[DFT-r2SCAN] CsYSe2 (R-3m, No. 166): average electron effective mass = 0.48 m₀
[DFT-PBEsol] Ta2MoB4 (Immm, No. 71): bulk modulus = 311 GPa
[DFT-r2SCAN] InAl3P3As (Pmm2, No. 25), 3 GPa: static dielectric constant ε0 = 10.1
[DFT-PBEsol] Ba3SrPt2I2 (Pm, No. 6): avg. distance from Sr to its 4 NNs = 3.188 Å, avg. distance from Ba to its 4 NNs = 3.253 Å
[TASK] LiO (P42/mnm, No. 136): calculated Eg = 4.83 eV; vs observed: LiO (P63/mmc): optical gap = 3.0 eV (powder, 295 K, UV/Vis diffuse reflectance)
[TASK] La2In2O2Se3S (Pmc21, No. 26): directional harmonic mean hole mass ⟨1/mh*⟩⁻¹ = 1.281 m₀
[DFT-HSE06] Cd2Si2PSbAs2 (C2, No. 5), uniaxial [010] strain of +1%: a-axis length = 12.37 Å, b lattice parameter = 6.021 Å, c-axis lattice parameter = 5.979 Å, calculated density = 4.894 g/cm³, average nearest-neighbor distance ⟨dNN⟩ = 2.406 Å, minimum first-shell coordination distance d_min of Cd = 2.568 Å
[PET-OMat-S (machine-learned potential)] Nb5Cr (Cmmm, No. 65): volume per atom = 17.2 Å3/atom